DFT results

Q: What does PBEsol, for one domain at 0 K give for NaBaIrH$_{6}$ [F$\bar{4}$3m, no. 216]?
A: The size of the longitudinal piezoelectric coefficient d along c is 0.0 pC/N.

Task: estimate the DFT (r2SCAN) result for AgAuS [C2/m, no. 12].
Answer: energy of formation -0.1 eV/atom

Task: estimate the r2SCAN+rVV10 result for In$_{3}$AlSe$_{5}$S [P1, no. 1].
Answer: density 4.81 g/cm³, energy above competing phases 37 meV/atom and cohesive energy 3.59 eV/atom

Task: estimate the hybrid DFT (HSE06) result for InSiS [R$\bar{3}$m, no. 166].
Answer: energy of formation -0.4 eV/atom

Task: estimate the DFT (r2SCAN) result for YP5 [P21/m].
Answer: calculated Kane energy of the transition across the least direct gap 0.48 eV

Q: What does hybrid DFT (HSE06) give for lead orthovanadate (Pb$_{3}$V$_{2}$O$_{8}$) [C2/c, no. 15]?
A: The calculated band gap is 4.1 eV.

Task: estimate the r2SCAN+rVV10 result for SrRuP [P4/nmm, no. 129].
Answer: density 5.06 g/cm³, energy above competing phases 25 meV/atom, cohesive energy 5.00 eV/atom and states at Fermi level 0.57 per eV per atom

Q: What does DD-RSH-CAM with spin-orbit coupling give for Ba3SnS4 [R3m]?
A: The calculated excess of the least direct gap over the band gap by DD-RSH-CAM is 0.02 eV.

Task: estimate the hybrid DFT (HSE06) result for Cs$_{4}$(N$_{3}$)(OCN)$_{3}$ [Pm, no. 6].
Answer: calculated least direct gap 5.39 eV

Q: What does DFT (r2SCAN) give for CsCuZrSe3 [Cmcm]?
A: The density is 5.37 g/cm³ and the cohesive energy is 4.32 eV/atom.

Q: What does DFT (r2SCAN) give for LiTlO$_{2}$ [I4$_{1}$/amd, no. 141]?
A: The electronic permittivity is 5.93, the lowest optical vibration is 45 cm⁻¹, the highest vibration at Γ, with the longitudinal shift is 552 cm⁻¹ and the frequency of Li in step with its own copies is 242 cm⁻¹.

Task: estimate the r2SCAN+U result for nickel tungstate (NiWO$_{4}$) [P2/c, no. 13].
Answer: energy of formation -1.9 eV/atom
Experimentally, it has a formation enthalpy of -1127 kJ/mol.

Task: estimate the Boltzmann equation in PET-MAD, on a structure that the potential relaxed and DFT didn't result for CuAlSi$_{2}$P$_{4}$ [Pmn2$_{1}$, no. 31] (temperature: 300).
Answer: mean lattice thermal conductivity at 300 K by the Boltzmann equation in a learned potential 20.02 W/(m K), lattice thermal conductivity in its best direction at 300 K by the Boltzmann equation in a learned potential 20.93 W/(m K), lattice thermal conductivity in its worst direction at 300 K by the Boltzmann equation in a learned potential 18.71 W/(m K), ratio of the best direction's lattice thermal conductivity to the worst's at 300 K by the Boltzmann equation in a learned potential 1.12, mean lattice thermal conductivity with one isotope of each element at 300 K by the Boltzmann equation in a learned potential 20.21 W/(m K) and mean width of the phonons, as a share of their frequency, at 300 K by the Boltzmann equation in a learned potential 0.7 %

Task: estimate the DFT (PBEsol) result for AcAlGe$_{2}$ [P$\bar{3}$m1, no. 164].
Answer: phonon-limited resistivity at 300 K along the best direction 39.88 μΩ cm, ratio of the highest to the lowest resistivity by direction 5.17, phonon-limited resistivity at 77 K by Ziman's formula 10.19 μΩ cm, rise of the phonon-limited resistivity with temperature at 300 K 0.35 % per K, Drude lifetime of the electrons at 300 K 6.5 fs and plasma energy in PBEsol 3.71 eV

Q: What does DFT (r2SCAN) give for RhPd$_{3}$Be$_{4}$ [Im$\bar{3}$m, no. 229]?
A: The energy of formation is -0.7 eV/atom.

Task: estimate the DFT (r2SCAN) result for Li3La3Sn2S8 [R3m].
Answer: volume 24 Å³/atom

Q: What does DFT (r2SCAN) give for YAgAl$_{3}$ [I$\bar{4}$m2, no. 119]?
A: The plasma energy in r2SCAN is 4.10 eV, the resistivity at 300 K of a square wire 8 nm wide in r2SCAN is 41.1 μΩ cm, the phonon-limited resistivity at 77 K by Ziman's formula in r2SCAN is 2.14 μΩ cm, the rise of the phonon-limited resistivity with temperature at 300 K is 0.37 % per K, the Drude lifetime of the electrons at 300 K in r2SCAN is 21.2 fs and the ratio of the highest to the lowest resistivity by direction in r2SCAN is 1.9.

Q: What does DFT (PBEsol) give for K2LaBrF4 [P4/mmm]?
A: The energy of formation is -3.2 eV/atom.

Task: estimate the r2SCAN+rVV10 result for LiZrRuRh [F$\bar{4}$3m, no. 216].
Answer: width of the hyperbolic range of photon energy 0.00 eV, chroma C* 17, lightness L* 76, redness a* 17, yellowness b* -1 and least plasma energy over polarisations 5.42 eV

Q: What does r2SCAN+rVV10 give for Na2MgF4 [Pbam]?
A: The density is 3.01 g/cm³, the energy above competing phases is 14 meV/atom and the cohesive energy is 4.46 eV/atom.

Task: estimate the r2SCAN+rVV10 result for KICl2 [Pa-3].
Answer: volume 32 Å³/atom
When KICl2 (P21/c) is measured, the volume is 33.47 Å³/atom (diffraction).

Task: estimate the DFT (r2SCAN) result for NiRuBeSi [F$\bar{4}$3m, no. 216].
Answer: volume 11 Å³/atom

Task: estimate the DFT (r2SCAN) result for Hg$_{2}$GeS$_{4}$ [I$\bar{4}$2m, no. 121].
Answer: energy above competing phases 11 meV/atom

Q: What does DFT (r2SCAN) give for niobium diboride (NbB$_{2}$) [R$\bar{3}$m, no. 166]?
A: The density is 6.56 g/cm³, the energy above competing phases is 32 meV/atom, the cohesive energy is 6.99 eV/atom and the states at Fermi level is 0.22 per eV per atom.
In the lab, NbB2 (hexagonal, P6/mmm) shows a density of 6.97 g/cm³ and a cohesive energy of 7.05 eV per atom (atomization energy from thermochemical data at 298 K).

Task: estimate the linear response in r2SCAN result for Zr$_{2}$ReTc$_{3}$ [R$\bar{3}$m, no. 166].
Answer: electron-phonon coupling λ 1.73

Task: estimate the G0W0 with spin-orbit coupling result for RbSb3O4Cl2 [Amm2].
Answer: calculated band gap 3.6 eV

Task: estimate the DFT (r2SCAN) result for B2 TiOs.
Answer: resistivity at 300 K of a square wire 8 nm wide in r2SCAN 28.6 μΩ cm

Q: What does PET-OMAD, Reuss's bound at 300 K (on a structure that the potential relaxed and DFT didn't) give for Pd2Hg2In [P4/mbm]?
A: The Reuss bulk modulus at 300 K by a learned potential is 109 GPa.

Q: What does r2SCAN+rVV10 give for gallium oxyhydroxide (GaO(OH)) [R3m, no. 160]?
A: The volume is 9 Å³/atom.
As measured, GaO(OH) (Pnma) has a volume of 8.19 Å³/atom (diffraction).

Q: What does DFT (r2SCAN) give for Sr$_{2}$Au$_{3}$Hg [Cm, no. 8]?
A: The density is 10.48 g/cm³, the energy above competing phases is 4 meV/atom and the states at Fermi level is 0.42 per eV per atom.

Q: What does DFT (r2SCAN) give for EuTaN$_{2}$ [R$\bar{3}$m, no. 166] (remark: the magnetic order is undecided)?
A: The net moment is 0.0 μB/atom.

Task: estimate the r2SCAN+rVV10 with independent particles and HSE06's gap, at long wavelengths result for BaTe2O6 [P312].
Answer: long-wave birefringence by independent particles 0.140 and long-wave refractive index by independent particles 2.04